TiCrN₂ (space group No. 123) was studied in PET-OMat-S (machine-learned potential), where its shear modulus (Hill average) equals 132.7 GPa, its Young's modulus (Hill average) equals 329.8 GPa, its elastic constant C11 equals 371.3 GPa, its elastic constant C12 equals 169.0 GPa, its elastic constant C13 equals 90.84 GPa and its elastic constant C33 equals 480.1 GPa.
Within DFT-PBE, the point defect Cu_Zn in Mg₂ZnO₃ (space group No. 15) (1 in every 6 substituted) is found to have a substitution energy of 2.03 eV.
Within DFT-PBEsol, Cu₄TiS₄ (space group No. 121) is found to have a volume of 16.8 Å³ per atom.
The (1 0 0) facet of Y₂Sc₃N₅ (space group No. 12) (14.2 Å thick layer) was studied in DFT-PBEsol, where its mean distance to the nearest neighbour equals 2.182 Å, its distance between the film's outermost nuclei equals 12.92 Å and its shortest distance between two atoms equals 1.988 Å.
The point defect Pᵢ[0] in Cd₂AsP₃ (space group No. 5) (24-site supercell, all Δμ = 0 relative to the elemental phases) was studied in DFT (r2SCAN) (remark: doubtful: it includes the strain energy of another functional's geometry), where its defect formation energy equals 2.14 eV.
Ti₂AgCu (space group No. 99) was studied in PET-OMAD-S (machine-learned potential), where its elastic constant C44 equals 90.95 GPa.
P substituting for Ge (next to 4 Si) in Si3Ge2Sn (space group P3m1) (under +1% of biaxial strain in the (0001) plane (on the ordered crystal's own axes), 1 in 8) was studied in hybrid DFT (HSE06) (remark: doubtful), where its net spin moment of the cell equals 0.500 μB and its largest spin moment on one atom equals 0.011 μB.
Within hybrid DFT (HSE06), the (0 1 0) facet of orthorhombic cesium lead tribromide (4.5 Å thick layer) is found to have a calculated smallest direct gap of 4.697 eV.
FeAl (space group Pm-3m) was studied in DFT-PBEsol, where its net moment equals 0.35 μB per atom.
Within DFT-PBEsol, Ni₂GeSi (space group No. 11) is found to have a density of states within about 0.2 eV of the Fermi level of 0.265 states/eV per atom, a shear modulus (Hill average) of 77.04 GPa and a Young's modulus (Hill average) of 200.4 GPa.
Within MACE-MPA-0 (machine-learned potential), a neutral In-on-Al antisite (site 2 of 2) in InAl2Sb3 (space group P3m1) (24-atom cell, from the pure elements) is found to have a defect formation energy of 0.11 eV.
In experiments on BN (P63mc), the formation enthalpy is -263.2 kJ/mol (powder, 298.15 K, fluorine bomb calorimetry). Within revPBE, w-boron nitride (remark: doubtful: it includes the strain energy of another functional's geometry) is found to have an energy of formation of -1.01 eV per atom.
Within DFT-PBE, MgTiNi₂Bi₂ (space group No. 160) is found to have a volume of 19.8 Å³ per atom.
Measurements on Au (fcc, Fm-3m) find a work function of 5.37 eV ((110) face). Within DFT (r2SCAN), the (110) surface of Au (space group Im-3m) (11.5 Å film) is found to have a work function of 5.14 eV.
Within HSE06@PBE, the (1 0 0) facet of Cd₅S₄Se (space group No. 44) (6.2 Å thick layer) is found to have a calculated smallest direct gap of 2.539 eV.
Within DFT (LDA), the (11-20) surface of Ti2Pt2GeSi (space group R3m) (8.3 Å film) (remark: doubtful: the gap is so narrow that the bands may be crossed or inverted) is found to have a calculated band gap of 0.06 eV.
Within BLYP, the point defect V_W[0] in α-tungstic oxide (space group No. 129) (supercell size: 32 atoms) (remark: doubtful: the moment doesn't fit the electron count, so bands are partly filled on this k-mesh) is found to have a net spin moment of the cell of 2.32 μB and a largest spin moment on one atom of 0.295 μB.
The point defect V_As[0] (site 2 of 5) in InGa₄As₅ (space group No. 8) (supercell size: 30 atoms) was studied in DFT (r2SCAN), where its calculated gap between filled and empty levels equals 0.000 eV.
Within DFT-PBE, the (1 0 0) facet of Ti₄CS (space group No. 119) (6.7 Å thick layer) is found to have a mean distance to the nearest neighbour of 2.127 Å, a distance between the film's outermost nuclei of 5.211 Å and a shortest distance between two atoms of 1.970 Å.
Within HSE06@PBE, the (11-20) facet of SnGeSeTe (space group No. 160) (4.2 Å thick layer) is found to have a calculated band gap of 1.24 eV.
A slab cut parallel to the (001) plane of germanium oxide (GeO₂) (thickness: approx. 7 Å) was studied in HSE06@PBE, where its calculated band gap equals 2.26 eV.
Experiment gives LiNbO3 (R3c) an optical gap of 3.72 eV (single crystal, undoped). Within HSE06@PBE, ferroelectric LN (space group No. 161) is found to have a calculated band gap of 5.46 eV.
Within DFT (LDA), a 2D sheet of TiSSe (remark: doubtful) is found to have an electron affinity of 6.05 eV.
A 2D sheet of antimony oxysulfide (Sb₂OS₂) (space group No. 12) (2 monolayers) was studied in HSE06@PBE, where its calculated smallest direct gap equals 2.452 eV.